DFT results

Within PBEsol, TiMn7Ge4 (space group C2/m) is found to have a crystal density of 8.062 g/cm^3, a nearest-neighbor distance averaged over all atoms of 2.392 Å, a unit-cell parameter a of 4.929 Å, a lattice parameter b of 12.79 Å, a unit-cell parameter c of 4.929 Å and a β angle of the conventional unit cell of 106.5 deg.
Within r2SCAN, HfPtGe (space group Pnma) is found to have a crystal density of 14.71 g/cm^3, a nearest-neighbor distance averaged over all atoms of 2.589 Å, a unit-cell parameter a of 6.630 Å, a lattice parameter b of 3.965 Å, a unit-cell parameter c of 7.664 Å and a minimum distance from Pt to any other atom of 2.507 Å. As measured, it has a = 6.607, b = 3.954, c = 7.625 Å (powder XRD, on the paper's own axes).